Simulation summary

When Li₂SnS₃ [#15] is calculated with r²SCAN, the cell volume per atom is 18.2 Å³/atom. As measured, it has a volume of 18.06 Å³/atom (296 K, diffraction). We ran r²SCAN on ScTcAl [Imma] and found that its cell volume per atom is 17.0 Å³/atom. When Ca2AlCrO5 [Ima2] is calculated with r²SCAN, the cell volume per atom is 11.7 Å³/atom. When tellurobismuthite (Bi₂Te₃) is calculated with rev-vdW-DF2, the cell volume per atom is 34.9 Å³/atom. As measured, it has a volume of 33.95 Å³/atom (diffraction). We ran r²SCAN on AgCuCdGeSe4 [I-4] and found that its cell volume per atom is 24.7 Å³/atom. We ran r2SCAN+rVV10 on Ca₂Mg₂CuP₃ [#194] and found that its cell volume per atom is 20.0 Å³/atom. We ran r²SCAN on LiMg6Ga [Amm2] and found that its cell volume per atom is 20.7 Å³/atom. When LaNi₄Rh [#65] is calculated with r²SCAN, the cell volume per atom is 14.7 Å³/atom. When Rb₂Zn₃SiAs₄ [#21] is calculated with r2SCAN+rVV10, the cell volume per atom is 23.8 Å³/atom. We ran r²SCAN on RuZn₃ [#139] and found that its cell volume per atom is 13.5 Å³/atom. In the lab, RuZn3 (I4/mmm) shows a volume of 13.80 Å³/atom (293 K, diffraction). We ran r2SCAN+rVV10 on TlYP₂Se₆ [#4] and found that its cell volume per atom is 25.9 Å³/atom. We ran r2SCAN+rVV10 on vacancy-ordered double perovskite Cs2TcCl6 [Fm-3m] and found that its cell volume per atom is 29.1 Å³/atom. We ran r2SCAN+rVV10 on CuGaSeS [Cc] and found that its cell volume per atom is 19.9 Å³/atom. When Hf₂NbTc₃ [#123] is calculated with r2SCAN+rVV10, the cell volume per atom is 16.6 Å³/atom. We ran r²SCAN on Y₄Ni₂GaGe₄ [#12] and found that its cell volume per atom is 19.3 Å³/atom. We ran r2SCAN+rVV10 on Sr₂GaGeN [#11] and found that its cell volume per atom is 23.0 Å³/atom.